Computed values

Calculations on the AuCuSn2(11-20) surface (space group P-3m1) (8.6 Å film) with GGA-PBEsol yield a work function of 4.53 eV.
With GGA-PBE, we obtain for the TaGe2Sb(11-20) surface (space group R3m) (7.3 Å film) (remark: doubtful: it includes the strain energy of another functional's geometry) a surface energy of 0.52 J/m2.
Calculations on the B2 ruthenium aluminide(110) surface (4.2 Å film) with GGA-PBEsol yield a work function of 4.80 eV.
Calculations on Ge substituting for Bi in ScBiAl2O6 (space group R3) (1 in 4) with mBJ yield a net spin moment of the cell of 1 μB and a largest spin moment on one atom of 0.437 μB.
With PBE+D3(BJ), we obtain for a nanosheet of TiSnS4 (space group C2/m) (3 layers) a mean distance to the nearest neighbour of 2.465 Å, a height between the outermost atoms of 14.26 Å and a mean spacing of the layers of 5.661 Å.
Calculations on silicon carbide (space group R-3m) with WC yield a calculated widest gap near the Fermi level of 0.387 eV and a calculated gap between filled and empty levels of 0.387 eV. As measured, SiC (4H, P63mc) has a band gap of 3.26 eV (below 5 K).
With r2SCAN meta-GGA, we obtain for the (001) surface of fcc Yb (space group Fm-3m) (10.7 Å film) a work function of 2.62 eV. When Yb (Fm-3m) is measured, the work function is 2.6 eV.
Calculations on a nanosheet of ordered In0.5Al0.25Ga0.25Se with MACE-MPA-0+D3(BJ) (machine-learned potential) yield a highest zone-centre vibration of the computed cell of 359.0 cm⁻¹ and an energy of mixing from InGaSe2 and InAlSe2 as such sheets of -11.81 meV/atom.
Calculations on a nanosheet of BiSbSeTe2 with GGA-PBE yield an ionization energy of 5.20 eV.
With r2SCAN meta-GGA, we obtain for the (001) surface of wolframite-type ScNbO4 (space group P2/c) (7.6 Å film) an ionization energy of 6.77 eV.
With HSEsol, we obtain for the TaVO5(010) surface (space group P21/m) (9.3 Å film) an ionization energy of 7.45 eV.
Calculations on potassium hexachlorotungstate(IV) (space group Fm-3m) with GGA-PBE (remark: doubtful) yield a density of states within about 0.4 eV of the Fermi level of 0.771 states/eV per atom.
With DFT-LDA, we obtain for rhombohedral scandium fluoride (space group R-3c) (remark: doubtful) a volume of 15.7 Å³/atom. Measurements on ScF3 (Pm-3m) find a volume of 16.15 Å³/atom (300 K, diffraction).
Calculations on the wurtzite zinc oxide(10-10) surface (space group P63mc) (5.7 Å film) with GGA-PBE yield an ionization energy of 5.85 eV. Measurements on the (10-10) surface of ZnO (P63mc) find an ionisation energy of 7.82 eV ((10-10) face).
With GGA-PBEsol, we obtain for Ta2NbVO8 (space group C222) a density of 6.916 g/cm³, a mean distance to the nearest neighbour of 1.993 Å, a lattice constant a of 5.555 Å, a lattice constant b of 9.859 Å, a lattice constant c of 5.557 Å and a mean distance from Nb to its 6 nearest neighbours of 2.032 Å.
With GGA-PBEsol, we obtain for the (100) surface of ZrTi5N6 (space group C2/m) (19.2 Å film) a work function of 3.05 eV.
Calculations on P replacing S in a sheet of molybdenum disulfide (1 in 24) with GGA-PBEsol (remark: doubtful) yield a work function of 5.95 eV.
Calculations on the (10-10) surface of wurtzite InN (space group P63mc) (12.4 Å film) with HSE06 hybrid DFT yield a calculated band gap of 0.86 eV. Experiment gives bulk InN (wurtzite, P63mc) a band gap of 0.7 eV (298 K, approximate).
With HSE06 hybrid DFT, we obtain for the cubic strontium fluoride(110) surface (space group Fm-3m) (14.3 Å film) a calculated band gap of 7.12 eV.
With PBE+D4, we obtain for the sphalerite zinc selenide(110) surface (6.0 Å film) an ionization energy of 5.62 eV. As measured, it has an ionisation energy of 6.82 eV ((110) face).
With TPSS, we obtain for the Sn2GeSeTe2(11-20) surface (space group P3m1) (8.5 Å film) an electron affinity of 3.92 eV.
Calculations on the MnP-type nickel germanide(001) surface (5.8 Å film) with DFT-LDA (remark: doubtful: it includes the strain energy of another functional's geometry) yield a surface energy of 1.74 J/m2.
Calculations on a neutral Si monovacancy (site 5 of 5) in CSi5 (space group P3m1) (24-atom cell) with DFT-LDA (remark: doubtful) yield a density of states within about 0.4 eV of the Fermi level of 0.239 states/eV per atom.
Calculations on CaHg (space group Cmmm) (under +1% of biaxial strain in the (110) plane) with PBE+D3(BJ) yield a density of states within about 0.4 eV of the Fermi level of 0.596 states/eV per atom.
With GGA-PBEsol, we obtain for a neutral In vacancy (site 1 of 7) in In7GaN8 (space group P3m1) (48-atom cell) a mean outward shift of the defect site's first shell of neighbours of 0.181 Å and a largest shift of a host atom of 0.193 Å.
With GGA-PBEsol, we obtain for the TaNbCN(100) surface (space group Imm2) (6.0 Å film) a work function of 3.88 eV.
Calculations on Hf4CN2 (space group I4/mmm) with PET-OMat-S (machine-learned potential) yield a bulk modulus of 209 GPa.
Calculations on Y3Ga2InN6 (space group Cm) with TPSS yield a calculated band gap of 1.62 eV.
With HSE06@PBE, we obtain for InAlO3 (space group R3c) a calculated band gap of 4.03 eV.
Calculations on a thin (001)-oriented layer of tin selenide (about 12 Å thick, with Te for the outermost Se) with r2SCAN+rVV10 (remark: doubtful) yield a work function of 3.75 eV.
With LAK, we obtain for S substituting for C (site 1 of 2) in W2C (space group P-31m) (1 in 9) (remark: doubtful: it includes the strain energy of another functional's geometry) a substitution energy of 2.23 eV.
With PBE+D3(BJ), we obtain for ordered W0.75Mo0.25SO (space group Cm) a volume of 14.7 Å³/atom.